Crystal & Symmetry & System & Theory & Remark & Result & experimental value \\
\hline
CsNaLiSb & R3m & - & PET-OMAD-S+D3(BJ) (machine-learned potential) & - & lowest ω$_{opt}$(Γ) (< 0 if imaginary) 55.45 cm⁻¹ & - \\
Cd4Sn2SeTe5 & P3m1 & - & GGA-PBEsol & - & volume per atom 27.4 Å³/atom & - \\
LaCoGe$_{3}$ & I4mm & - & r2SCAN meta-GGA & - & lowest ω$_{opt}$(Γ) (< 0 if imaginary) 106.8 cm⁻¹ & - \\
cubic barium titanate & Pm$\bar{3}$m & - & r2SCAN meta-GGA & - & theoretical energy gap 2.17 eV & band gap = 3.41 eV (thermal gap from high-temperature equilibrium conductivity (above 600 C), conductivity minimum vs PO2) \\
BaCuSnGe2 & I4mm & - & DFT-LDA & - & near-Fermi-level density of states (DOS, window half-width ≈ 0.2 eV) 0.288 states/eV per atom & - \\
RuGe & R$\bar{3}$m & - & GGA-PBEsol & - & basal-plane ρλ 6.624 10⁻¹⁶ Ω m²; ρλ along the c-axis 7.926 10⁻¹⁶ Ω m² & - \\
BiSeCl & Pmmn & - & r2SCAN+D3(BJ) & - & mass density 6.007 g/cc; average distance from each atom to its closest neighbor 2.818 Å; a-axis lattice constant 4.131 Å; b lattice parameter 5.769 Å; unit-cell edge length c 7.503 Å; avg. NN distance at the Bi site (6 neighbors) 2.871 Å & - \\
W$_{3}$VC$_{4}$ & Cmm2 & - & r2SCAN meta-GGA & - & near-Fermi-level density of states (DOS, window half-width ≈ 0.2 eV) 0.410 states/eV per atom & - \\
wurtzite cadmium telluride & P6$_{3}$mc & uniaxial strain ∥ [0001]: -1% & DFT-LDA & without LO-TO splitting & highest optical phonon frequency at Γ 156 cm⁻¹ & unstrained CdTe (F-43m): highest zone-centre phonon = 141 cm⁻¹ (Raman scattering) \\
wurtzite zinc telluride & P6$_{3}$mc & under biaxial strain of +2.4% in the (10$\bar{1}$0) plane, other dimensions fixed & HSE06 hybrid DFT & - & theoretical energy gap 1.94 eV & ZnTe (P63mc): band gap = 2.3 eV (nanostructure, micro-photoluminescence of single nanowires at room temperature) \\
Cs$_{2}$SeI$_{4}$ & I4/mmm & ε$_{biax}$ = -2.4% in the (001) plane & WC & - & theoretical energy gap 1.41 eV & - \\
Al$_{8}$Ge & I4/mmm & - & HSE06 hybrid DFT & doubtful: it includes the strain energy of another functional's geometry & formation energy per atom 0.06 eV/atom & - \\
RbCdTlCl$_{6}$ & P312 & with the lattice vectors of CsCdTlCl$_{6}$ & HSE06 hybrid DFT & - & theoretical minimum direct band gap 3.716 eV & - \\
V$_{6}$SiAs & Pm$\bar{3}$ & - & PET-MAD-S 1.6 (machine-learned potential) & - & speed of sound (longitudinal, polycrystalline) 6.782 km/s; v$_{t}$ (polycrystal) 3.800 km/s; θ$_{D}$^el 536.5 K & - \\
ordered In$_{0.2}$Ga$_{0.8}$P$_{0.4}$Sb$_{0.6}$ & R3m & - & DFT-LDA & doubtful: it includes the strain energy of another functional's geometry & formation energy per atom -0.15 eV/atom & - \\
Sr$_{2}$NiCu & R3m & - & MACE-MPA-0 (machine-learned potential) & - & incompressibility 26 GPa & - \\
TiAuAl & F$\bar{4}$3m & - & EAM (force field) & - & volume per atom 20.7 Å³/atom & - \\
LaRhSi2 & R-3m & - & r2SCAN meta-GGA & - & volume per atom 19.4 Å³/atom & - \\
CdMg4SSe4 & Imm2 & - & PET-OMAD-S (machine-learned potential) & without LO-TO splitting & highest optical phonon frequency at Γ 344 cm⁻¹ & - \\
Cu2HgSnTe4 & I-42m & +0.75% biaxial strain in the (001) plane & HSE06 hybrid DFT & - & volume per atom 30.6 Å³/atom & - \\
fluorite-type PtSn$_{2}$ & - & - & HSE06 hybrid DFT & - & formation energy per atom -0.53 eV/atom & - \\
SrCuO$_{2}$ & Cmcm & - & HSE06 hybrid DFT & doubtful & theoretical energy gap 0.42 eV & optical gap = 1.42 eV (roughly, for light polarised along the Cu–O chains, at 300 K, by optical absorption and photoreflectance, on a single crystal) \\
MnCu$_{5}$ & Cmmm & - & GGA-PBEsol & - & total magnetic moment per atom 0.64 μB/atom & - \\
fluorite-type chromium dioxide & - & - & LDA+U & - & total magnetic moment per atom 0.67 μB/atom & CrO2 (rutile, P42/mnm): saturation moment per atom = 0.67 μB (magnetization) \\